compound  space group  functional  remark  result  experiment
hexagonal YCo$_{4}$B  P6/mmm  r2SCAN  the magnetic order is undecided  maximum local magnetic moment 1.92 μB; volume magnetization μ$_{0M}$ 0.71 T; absolute value of the spin polarization at E$_{F}$ 24 %  ordered moment 0.6 μB (powder, for Co, neutron diffraction), saturation moment per atom 0.47 μB (4.2 K, magnetization isotherms up to 9 T)
trigonal GeSi$_{35}$C$_{36}$  P3m1  DD-r2SCANH with spin-orbit coupling  -  DD-r2SCANH minimum direct gap minus fundamental gap 1.69 eV  -
tetragonal LiY$_{2}$Br$_{3}$  I4/mmm  r2SCAN  -  shear modulus G 18 GPa; E-modulus 45 GPa  -
Ti5Ta3N8  Im-3m  r2SCAN  -  magnetization M 0.00 Bohr magnetons per atom  -